Calculated properties

Formula; Symmetry; Case; measured; Method; Atomic volume [Å³ per atom]
baddeleyite-type tantalum oxynitride; -; -; volume 10.76 Å³/atom (diffraction); r²SCAN+rVV10; 10.6
Cd2SrBr6; R-3, rhombohedral; -; -; rev-vdW-DF2; 31.4
Au3P2; P6/mmm, hexagonal; -; -; r2SCAN; 26.8
PdLaGe; Pmmn, orthorhombic; -; -; r2SCAN; 21.9
Sn2Ir2Ba; I4/mmm, tetragonal; -; -; PBE; 24.4
Al8Ni4Sc; I4/mmm, tetragonal; -; -; r2SCAN; 13.8
CaPr2Ni2; P4/mbm; -; -; r2SCAN; 24.4
Al3GaO6; R3, rhombohedral; -; -; r2SCAN; 8.8
sodium thioarsenate; P-421c, tetragonal; -; -; r2SCAN; 22.0
PdRe3; P63/mmc, hexagonal; without spin polarization; -; r2SCAN; 14.6
Ba2PdAu; P21/m; -; -; r2SCAN; 32.2
Be2Au; Fd-3m, cubic; -; -; PBE; 11.1
In2LiRbO4; R3m, rhombohedral; -; -; r2SCAN; 13.7
PtBaNa; P63/mmc, hexagonal; -; -; PBE; 29.2
LaPdGa3; I4mm; -; -; r2SCAN; 20.0
TlGeSbTe3; P3m1, trigonal; -; -; r²SCAN+rVV10; 31.0